DFT results

NaTlS₂ (space group No. 166) | r2SCAN | atomic volume: 22.2 A^3/atom
Sr₃CuZn₃ (space group No. 12) | r2SCAN | atomic volume: 27.4 A^3/atom
Zr3Co2In7 (space group Cmmm) | r2SCAN | atomic volume: 20.9 A^3/atom
Sm₂Te₄O₁₁ (space group No. 15) | r2SCAN | atomic volume: 15.1 A^3/atom; vs experimental value: volume 14.91 Å³/atom (298 K, diffraction)